Simulation summary

* double perovskite Cs2AgAsCl6 [Fm-3m], uniaxial [001] strain of +2.4%: PET-MAD-S 1.6 (machine-learned potential) mean atomic volume 28.7 Å³/atom
* Cd1 O2 Sn1 [Cmc21]: DFT (LDA) (remark: doubtful: it relaxed to a cell whose proportions differ from the given one's by over 8%) mean atomic volume 14.2 Å³/atom
* layered hexagonal AlN [P63/mmc]: revPBE+D3(BJ) mean atomic volume 9.5 Å³/atom [expt.: AlN (P63mc): volume = 10.43 Å³/atom (diffraction)]
* BeBrCl [Pbam], -2% uniaxial strain along [001]: PBE+D3(BJ) mean atomic volume 24.3 Å³/atom
* Al1 As3 In2 [P3m1]: DFT-PBEsol mean atomic volume 26.3 Å³/atom
* VCuI2F [P2/m]: PET-OMat-S (machine-learned potential) mean atomic volume 25.2 Å³/atom
* Co1 Ni3 Si4 [R3], uniaxial [0001] strain of -1%: PET-MAD-S 1.6 (machine-learned potential) mean atomic volume 10.9 Å³/atom
* Co1 Fe2 Mn1 [R-3m]: DFT-PBE (remark: doubtful) mean atomic volume 11.0 Å³/atom
* Mn2Ir3Ni3 [P4mm]: DFT-PBEsol mean atomic volume 12.2 Å³/atom
* ordered Ga0.25Al0.75P0.25Sb0.25As0.5 [Amm2]: DFT-PBE mean atomic volume 24.3 Å³/atom
* Br1 Cd4 P1 Te2 [Pmm2]: PET-OMat-S+D3(BJ) (machine-learned potential) mean atomic volume 32.2 Å³/atom
* Al4 Mo3 Ti3 [Amm2]: DFT-PBEsol mean atomic volume 15.5 Å³/atom
* Al1 Mo1 N2 [P-3m1]: DFT-PBEsol mean atomic volume 9.1 Å³/atom
* Cu2 Ga1 In1 O5 [P63/mmc]: SevenNet-l3i5 (machine-learned potential) mean atomic volume 12.0 Å³/atom
* MgZn3O4 [Cm], -1.5% biaxial strain in the (100) plane: PET-OMAD-S (machine-learned potential) mean atomic volume 11.7 Å³/atom
* Bi2 S1 Te2 [R-3m], (0001) in-plane biaxial strain of +2.4%: PBEsol+D3(BJ) mean atomic volume 30.0 Å³/atom [expt.: unstrained Bi2 S1 Te2 (R-3m): volume = 32.29 Å³/atom (diffraction)]
* Cs2Ni3ZrF12 [R-3m]: PET-OMat-S (machine-learned potential) mean atomic volume 17.1 Å³/atom
* Co3 Te4 [Fd-3m], (001) in-plane biaxial strain of +3%: SevenNet-l3i5 (machine-learned potential) mean atomic volume 21.8 Å³/atom
* Hf1 N4 Ti2 W1 [P3m1], at 4.5 GPa: PET-OMAD-S (machine-learned potential) mean atomic volume 9.8 Å³/atom
* Hf2 Se10 Sn1 Zr2 [R-3m]: MACE-MPA-0 (machine-learned potential) (remark: doubtful: it relaxed to a cell whose proportions differ from the given one's by over 8%) mean atomic volume 23.0 Å³/atom
* S1 Zn1 [P63mc], (0001) in-plane biaxial strain of +1.5%: DFT-PBEsol mean atomic volume 19.6 Å³/atom [expt.: unstrained S1 Zn1 (8-layer polytype, P63mc): volume = 19.71 Å³/atom (diffraction)]
* YTaO4 [P-4m2]: RPBE mean atomic volume 11.9 Å³/atom [expt.: YTaO4 (P2/c): volume = 12.25 Å³/atom (diffraction)]
* Se2 Y1 Zr1 [R-3m], at 6 GPa: DFT-PBE mean atomic volume 21.0 Å³/atom
* chalcopyrite CuAlS2, uniaxial [001] strain of +2%: DFT-PBE mean atomic volume 19.0 Å³/atom [expt.: unstrained CuAlS2 (I-42d): volume = 18.57 Å³/atom (diffraction)]
* ordered Hg0.5Cd0.5Se [P63mc]: Stillinger-Weber (force field) mean atomic volume 27.9 Å³/atom
* Au1 Ni2 Ti1 Zn2 [P4mm], (100) in-plane biaxial strain of -1.6%: DFT-PBE mean atomic volume 13.8 Å³/atom
* Hf1 Nb1 O8 Ta2 [Imm2], uniaxial [010] strain of -3%: DFT-r2SCAN mean atomic volume 11.8 Å³/atom
* In2PSb [P-4m2]: DFT (LDA) mean atomic volume 29.1 Å³/atom
* N2 O1 Si2 [Cmc21], (001) in-plane biaxial strain of -3%: PET-OMat-S (machine-learned potential) mean atomic volume 11.5 Å³/atom [expt.: unstrained N2 O1 Si2 (Cmc21): volume = 11.70 Å³/atom (diffraction)]
* Ag1 Li1 N2 Pb1 [P-4m2]: PET-OMat-S (machine-learned potential) mean atomic volume 15.7 Å³/atom
* Fe3AlSi [Pm-3m]: DFT-PBEsol mean atomic volume 14.0 Å³/atom
* Bi1 Li3 [P63/mmc]: PBEsol+D3(BJ) mean atomic volume 19.3 Å³/atom